| formula | symmetry | case | method | remark | result | expt. |
|---|---|---|---|---|---|---|
| Ba2CaReS6 | I4/m | -1% uniaxial strain along [001] | DFT-PBEsol | - | mean atomic volume 23.8 Å³ per atom | - |
| rock-salt PbSe | Fm-3m | started as rocksalt | rev-vdW-DF2 | - | a-axis lattice constant 6.168 Å; ρ 8.099 g/cm³; nearest-neighbor distance averaged over all atoms 3.084 Å; shortest distance between lead and a neighbouring atom 3.084 Å | a = 6.15 Å (NaCl type), density = 8.15 g/cm³ (300 K) |
| Zn2InMn3O8 | R-3m | - | DFT-r2SCAN | - | net magnetic moment μ 0.86 Bohr magnetons per atom | - |
| Rb2GeSe3 | C2/m | -1.5% biaxial strain in the (001) plane | PET-OMat-S (machine-learned potential) | - | energy relative to the unstrained structure 1.246 meV atom⁻¹; direction-averaged in-plane stress σip (positive for tension) -0.369 GPa | - |
| WSTe | R3m | - | PBE0 | - | calculated bandgap energy 1.55 eV | - |
| NaLaZr2O6 | Fm-3m | - | PET-OMat-S (machine-learned potential) | - | mean atomic volume 14.2 Å³ per atom | - |
| tetragonal PdO | - | - | DFT-PBEsol | - | mean atomic volume 12.3 Å³ per atom | volume = 12.23 Å³/atom (diffraction) |
| 24R-SiC | R3m | +1% biaxial strain in the (0001) plane | DFT-PBEsol | - | calculated smallest direct gap 2.705 eV | unstrained SiC (3C, F-43m): smallest direct gap = 6.0 eV (298 K) |
| Ta3WO8 | Cmmm | - | PET-OMat-S (machine-learned potential) | - | mean atomic volume 12.2 Å³ per atom | - |
| BaPbHf2O6 | P4/mmm | -3% biaxial strain in the (001) plane | DFT-PBE | - | me* 0.68 m_e | - |
| L21 CuRh2Sn | - | - | PW91 | - | mean density of states in a window of roughly ±0.2 eV centred on EF 0.399 states/eV per atom; mean Fermi speed 5.077 10⁵ m/s | - |
| Ti3W3C5 | Cm | +1.6% biaxial strain in the (001) plane | DFT-PBEsol | - | a-axis lattice constant 5.340 Å; lattice parameter b 9.234 Å; c lattice constant 5.246 Å; ρ 10.31 g/cm³; nearest-neighbor distance averaged over all atoms 2.068 Å; minimum first-shell distance around C 2.023 Å | - |
| IrHf2NbO8 | Cmm2 | - | DFT (LDA) | doubtful | me* 0.62 m_e | - |
| Ba2RuNbO6 | Pmmm | - | DFT-PBEsol | - | net magnetic moment μ 0.10 Bohr magnetons per atom | - |
| Nb2TiWO8 | Cm | +1.5% uniaxial strain along [001] | DFT-PBE | - | mean density of states in a window of roughly ±0.4 eV centred on EF 0.361 states/eV per atom | - |
| B4 MgSe | - | - | HSE06@PBE | - | calculated bandgap energy 3.44 eV | MgSe (zinc blende, F-43m): band gap = 4.05 eV (300 K) |
| ordered Ga0.5Al0.5N | R3m | - | PET-OMAD-S (machine-learned potential) | - | bulk modulus 142 GPa | - |
| ordered W0.75Mo0.25Se2 | Pmm2 | - | rev-vdW-DF2 | - | hole effective mass (harmonic mean over directions) 0.936 m_e | - |
| Ta3Mo2CrN6 | P3m1 | - | DFT-PBEsol | - | enthalpy of formation -0.88 eV/atom | - |
| CoNi3Sn8 | P4/mmm | - | SevenNet-l3i5 (machine-learned potential) | without LO-TO splitting | ω_max(Γ) 130 cm⁻¹ | - |
| Sr2HfZrO6 | I4/m | - | DFT-PBE | doubtful | hole effective mass (harmonic mean over directions) 2.557 m_e | - |
| ZrSe2 | P42/nmc | - | DFT-PBEsol | - | lowest optical phonon frequency at Γ (imaginary shown as negative) -43.22 cm⁻¹ | - |
| SnSi5C6 | P3m1 | - | GFN1-xTB (tight binding) | - | lowest optical phonon frequency at Γ (imaginary shown as negative) 81.21 cm⁻¹ | - |
| LiNbO3-type ZnGeO3 | - | +1% biaxial strain in the (0001) plane | rigid-ion Morse (force field) | - | mean atomic volume 9.6 Å³ per atom | - |
| SnPBr | P3m1 | - | rVV10 | - | mean atomic volume 27.5 Å³ per atom | - |
| PbZnS2 | P-6m2 | at 1.5 GPa | PW91 | - | calculated bandgap energy 0.69 eV | - |
| ordered Si0.5Ge0.25Sn0.25 | Cm | -1% biaxial strain in the (001) plane | DFT-PBE | - | mean atomic volume 24.8 Å³ per atom | - |
| Cu7Ni | Fm-3m | - | PET-OMat-S (machine-learned potential) | - | mean atomic volume 11.6 Å³ per atom | - |
| LiAlO2 | Cmmm | on the lattice of LiGaO2 | DFT-PBE | without LO-TO splitting | ω_max(Γ) 678 cm⁻¹ | - |
| Ti6AlSiC4 | P-6m2 | -3% uniaxial strain along [11-20], other dimensions held | DFT-PBE | - | nearest-neighbor distance averaged over all atoms 2.195 Å; minimum first-shell distance around C 2.054 Å; longest C bond length in the first coordination shell 2.202 Å | - |
| TiVO4 | Pmn21 | +1.5% biaxial strain in the (001) plane | DFT-r2SCAN | - | mean density of states in a window of roughly ±0.4 eV centred on EF 0.300 states/eV per atom; spin polarization near EF 99.88 %; highest spin magnetic moment among all atomic sites 1.078 Bohr magnetons | - |
| VInO3 | R3c | - | DFT-PBE | - | mean density of states in a window of roughly ±0.2 eV centred on EF 0.647 states/eV per atom; spin polarization near EF 97.92 % | - |